Simulation summary

## Ni2LaB2C (I4/mmm, tetragonal)
DFT-PBEsol results
enthalpy of formation: -0.47 eV/atom

## FeLaBaSbO6 (Cm, monoclinic)
DFT-PBEsol results
largest local spin magnetic moment μ_spin: 3.548 μB

## 2H-NbS2
optPBE-vdW results
B_0: 45 GPa
measured: NbS2 (3-layer polytype, R3m): bulk modulus 57 GPa (powder X-ray diffraction in a diamond anvil cell to 14 GPa)

## Y2CS (R-3m, rhombohedral)
PET-MAD-S 1.6 (machine-learned potential) results
Voigt–Reuss–Hill shear modulus: 76.77 GPa
Hill-averaged Young's modulus: 182.9 GPa
single-crystal elastic constant C11: 199.6 GPa
single-crystal elastic constant C12: 40.53 GPa
single-crystal elastic constant C13: 53.51 GPa
single-crystal elastic constant C33: 194.1 GPa

## Sn4CoRuCa2 (Amm2, orthorhombic), under biaxial strain of +1.5% in the (001) plane, other dimensions fixed
MACE-MPA-0 (machine-learned potential) results
E_strain: 5.196 meV/atom
mean in-plane stress (negative in compression): 2.438 GPa

## TbNaSe2 (R-3m, rhombohedral), +1.5% (11-20) biaxial strain
EV93 results
magnetization M: 1.50 μ_B/atom

## PdAu6Ga (I4/mmm)
DFT-r2SCAN results
volume per atom: 16.9 Å^3/atom

## In2La4O (I4/mmm, tetragonal)
MACE-MPA-0 (machine-learned potential) results
min. optical phonon freq. at Γ (imag. as negative): 39.92 cm^-1